{"formula": "MoWO4Cl4", "sg": "Pm", "xc": "DD-r2SCANH+SOC", "computed energy gap [eV]": 4.34}
{"formula": "MoCuAl2", "sg": "P4/mmm", "xc": "PBEsol", "ΔEf [eV/atom]": -0.23}
{"formula": "MgZrPtAg", "sg": "F-43m", "xc": "mBEEF", "ΔEf [eV/atom]": -0.69}
{"formula": "Co2FeGa", "sg": "P4/mmm", "case": "at the lattice parameters of Co2FeAl", "xc": "r2SCAN+rVV10", "computed energy gap [eV]": 0.00, "experiment": "unstrained Co2FeGa (Fm-3m): band gap = 0 eV (metallic, no gap)"}
{"formula": "HfZrNbN2", "sg": "R3m", "xc": "MS0", "electronic DOS in a window of about ±0.2 eV centered on the Fermi energy [states/eV per atom]": 0.349}
{"formula": "Pb6CdTe7", "sg": "I4/mmm", "xc": "MACE-MPA-0 (machine-learned potential)", "remark": "without LO-TO splitting", "highest optical phonon frequency at Γ [cm^-1]": 127}
{"formula": "In2TiF6", "sg": "C2/m", "xc": "PET-MAD-S 1.6 (machine-learned potential)", "mean atomic volume [A^3/atom]": 17.8}
{"formula": "zinc silicon nitride", "sg": "R3m", "xc": "r2SCAN+D4", "mean atomic volume [A^3/atom]": 10.4}